Task: estimate the GGA-PBEsol result for Pb3CdTe4 (R-3m) (remark: without LO-TO splitting).
Answer: highest Γ-point phonon frequency 119 cm-1

Task: estimate the RPBE result for Ti2SrBaO6 (P4/mmm, No. 123) (uniaxial [100] strain of -2.4%).
Answer: average electron effective mass 0.60 m₀

Task: estimate the GGA-PBE result for InAu2 (P63/mmc, No. 194) (remark: doubtful: it includes the strain energy of another functional's geometry).
Answer: heat of formation -0.09 eV atom⁻¹

Task: estimate the GGA-PBE result for Mn2TmC2 (Fddd, No. 70).
Answer: atomic volume 11.3 Å3/atom

Measurements on GeO2 (rutile, P42/mnm) find a band gap of 4.68 eV (10 K, optical absorption).
Q: What does HSE06+D3(BJ)-ATM give for beta-quartz GeO2?
A: The computed band gap Eg is 5.28 eV.

Task: estimate the GGA-PBEsol result for Ag2K3Rb3O2 (P-4m2, No. 115) (remark: doubtful: the gap is so narrow that the bands may be inverted).
Answer: harmonic mean of the directional hole effective masses 1.088 m₀

In the lab, NiSi (orthorhombic, Pnma) shows a density of 5.92 g/cm³ (theoretical density).
Task: estimate the GGA-PBEsol result for B20 NiSi.
Answer: theoretical density 6.468 g/cc, mean nearest-neighbor separation 2.341 angstrom, cell length a 4.467 angstrom and mean distance between the nickel site and the 13 closest atoms 2.559 angstrom

Q: What does GGA-PBEsol give for Ni2MgGe (Fm-3m) (on the lattice of Ni2MgSn)?
A: The mean nearest-neighbor separation is 2.638 angstrom and the mean distance between the germanium site and the 8 closest atoms is 2.638 angstrom.